Simulation summary

Formula; Symmetry; System; Theory; Atomic volume [A^3/atom]; measured
zirconium titanium gallium oxide (ZrTi5Ga2O2); No. 38; -; HISS; 14; -
Mo-Sn-Pb compound Mo6SnPb; No. 200; (001) biaxial strain, ε = +1.5%; r2SCAN; 17; -
titanium manganese selenide (TiMn2Se6); No. 164; under an applied pressure of 1 GPa; rev-vdW-DF2; 20; -
hexagonal mercury oxide; -; under uniaxial strain of +1% in the [11-20] direction; rev-vdW-DF2; 17; unstrained HgO (Imm2): volume = 16.13 Å³/atom (diffraction)
La2STe2; No. 166; -; rev-vdW-DF2; 35; -
chalcopyrite MgSiP2; I-42d; +1% uniaxial strain along [100]; rSCAN; 21; unstrained MgSiP2 (I-42d): volume = 20.65 Å³/atom (diffraction)
Ni6SiGe; R-3m; -; MACE-MPA-0 (machine-learned potential); 11; -
TiCo7; Fm-3m; -; MEAM (force field); 11; -
cobalt lithium silicide (Co2LiSi); No. 225; -; HSE06; 10; -
scandium zinc oxide (Sc3ZnO); No. 63; -; MACE-MPA-0 (machine-learned potential); 17; -
Ruddlesden-Popper MoO4Sr2; -; under uniaxial strain of +1% in the [001] direction; r2SCAN; 14; -
L12 Fe3Ga; -; -; PET-OMat-S (machine-learned potential); 12; volume = 12.67 Å³/atom (diffraction)